Calculated properties

PBEsol run on ε-iron monosilicide [P2₁3, no. 198] finished: modulus of rigidity (Hill average) = 149.3 GPa, Young's modulus (Voigt–Reuss–Hill average) = 371.1 GPa, elastic constant C11 = 417.6 GPa, elastic constant C12 = 151.7 GPa, elastic constant C44 = 161.3 GPa, VRH Poisson's ratio = 0.243 [observed: shear modulus 116.5 GPa (ultrasonic interferometry with synchrotron X-rays), Young's modulus 312 GPa (polycrystal, 273 K, flexural resonance), C11 316.7 GPa (single crystal, 300 K), C12 105.8 GPa (single crystal, 6.5 K, ultrasonic pulse-echo), C44 125.2 GPa (single crystal, 300 K)]
Stillinger-Weber (force field) run on Cd₃HgS₃Se [P3m1, no. 156] finished: modulus of rigidity (Hill average) = 34.22 GPa, Young's modulus (Voigt–Reuss–Hill average) = 86.08 GPa, elastic constant C11 = 106.8 GPa, elastic constant C12 = 36.26 GPa, elastic constant C13 = 33.47 GPa, elastic constant C33 = 112.8 GPa
PET-OMAD-S (machine-learned potential) run on Sc₂In₂AlN₅ [R3m, no. 160] finished: modulus of rigidity (Hill average) = 120.5 GPa, Young's modulus (Voigt–Reuss–Hill average) = 299.0 GPa, elastic constant C11 = 369.7 GPa, elastic constant C12 = 120.6 GPa, elastic constant C13 = 88.74 GPa, elastic constant C33 = 392.4 GPa
PET-MAD-S 1.6 (machine-learned potential) run on SiGe [Cm, no. 8] finished: modulus of rigidity (Hill average) = 47.68 GPa, Young's modulus (Voigt–Reuss–Hill average) = 118.7 GPa, VRH Poisson's ratio = 0.245, empirical Vickers hardness estimate = 7.200 GPa, polycrystalline P-wave velocity = 6.012 km/s, transverse acoustic velocity vT in polycrystalline form = 3.493 km/s
PET-OMat-S (machine-learned potential) run on Ga₃Al₃As₅Sb [P3m1, no. 156] finished: modulus of rigidity (Hill average) = 34.62 GPa, Young's modulus (Voigt–Reuss–Hill average) = 86.78 GPa, elastic constant C11 = 105.8 GPa, elastic constant C12 = 37.80 GPa, elastic constant C13 = 28.93 GPa, elastic constant C33 = 124.9 GPa
SevenNet-0 (machine-learned potential) run on CsZnCl₃ [R3̄m, no. 166] finished: modulus of rigidity (Hill average) = 7.80 GPa, Young's modulus (Voigt–Reuss–Hill average) = 20.82 GPa, elastic constant C11 = 29.66 GPa, elastic constant C12 = 15.67 GPa, elastic constant C13 = 12.96 GPa, elastic constant C33 = 48.44 GPa
PET-OMat-S (machine-learned potential) run on InB₂N₃ [P3m1, no. 156] finished: modulus of rigidity (Hill average) = 97.69 GPa, Young's modulus (Voigt–Reuss–Hill average) = 254.0 GPa, elastic constant C11 = 282.8 GPa, elastic constant C12 = 146.8 GPa, elastic constant C13 = 129.6 GPa, elastic constant C33 = 613.4 GPa
PBE run on NbAs [I41md], on the lattice of NbP (remark: doubtful) finished: modulus of rigidity (Hill average) = 89.32 GPa, Young's modulus (Voigt–Reuss–Hill average) = 239.1 GPa, elastic constant C11 = 368.9 GPa, elastic constant C12 = 232.8 GPa, elastic constant C13 = 194.5 GPa, elastic constant C33 = 279.2 GPa
MACE-MPA-0 (machine-learned potential) run on TiHf₂NbO₈ [P2, no. 3] finished: modulus of rigidity (Hill average) = 38.02 GPa, Young's modulus (Voigt–Reuss–Hill average) = 105.1 GPa, VRH Poisson's ratio = 0.383, polycrystalline P-wave velocity = 5.578 km/s, transverse acoustic velocity vT in polycrystalline form = 2.433 km/s, Debye temperature ΘD from the average sound velocity = 343.7 K
SevenNet-l3i5 (machine-learned potential) run on HfNb₂ [Fd3̄m, no. 227] finished: modulus of rigidity (Hill average) = 5.31 GPa, Young's modulus (Voigt–Reuss–Hill average) = 15.72 GPa, elastic constant C11 = 156.0 GPa, elastic constant C12 = 131.0 GPa, elastic constant C44 = 2.74 GPa, VRH Poisson's ratio = 0.481
SevenNet-l3i5 (machine-learned potential) run on CoAl₃ [P4₂/mnm, no. 136] finished: modulus of rigidity (Hill average) = 38.93 GPa, Young's modulus (Voigt–Reuss–Hill average) = 105.0 GPa, elastic constant C11 = 182.7 GPa, elastic constant C12 = 98.70 GPa, elastic constant C13 = 94.72 GPa, elastic constant C33 = 122.8 GPa
PBE run on RbLiS [P6₃/mmc, no. 194] finished: modulus of rigidity (Hill average) = 17.95 GPa, Young's modulus (Voigt–Reuss–Hill average) = 43.63 GPa, elastic constant C11 = 55.54 GPa, elastic constant C12 = 14.82 GPa, elastic constant C13 = 12.06 GPa
PBE run on zirconium germanate [I4̄m2, no. 119] finished: modulus of rigidity (Hill average) = 54.24 GPa, Young's modulus (Voigt–Reuss–Hill average) = 146.7 GPa, elastic constant C11 = 280.9 GPa, elastic constant C12 = 91.96 GPa, elastic constant C13 = 126.1 GPa
PET-OMat-S (machine-learned potential) run on Ta₃MoSi₄ [Pm, no. 6] finished: modulus of rigidity (Hill average) = 99.06 GPa, Young's modulus (Voigt–Reuss–Hill average) = 255.9 GPa
PET-OMat-S (machine-learned potential) run on CoNiCu₂ [P3m1, no. 156] finished: modulus of rigidity (Hill average) = 68.17 GPa, Young's modulus (Voigt–Reuss–Hill average) = 180.0 GPa, elastic constant C11 = 277.1 GPa, elastic constant C12 = 133.0 GPa, elastic constant C13 = 95.32 GPa, elastic constant C33 = 303.3 GPa
PET-OMat-S (machine-learned potential) run on Pt₃NiGe₂Si₂ [Pm, no. 6] finished: modulus of rigidity (Hill average) = 53.51 GPa, Young's modulus (Voigt–Reuss–Hill average) = 143.3 GPa